[evGW0@r²SCAN] fluorite-type SrCl2 (Fm-3m), +2.4% biaxial strain in the (111) plane, other dimensions held: theoretical min. direct gap = 8.246 eV; vs experiment: unstrained SrCl2 (Fm-3m): band gap 7.5 eV (Cl K and L2)
[PBE0-1/3] rhombohedral SnPbSSe (R3m), +2.4% biaxial strain in the (0001) plane, other dimensions held (remark: doubtful: the cells may differ in a second way, such as a distortion that only some of them made, so their differences needn't come from the stated change): theoretical min. direct gap = 1.613 eV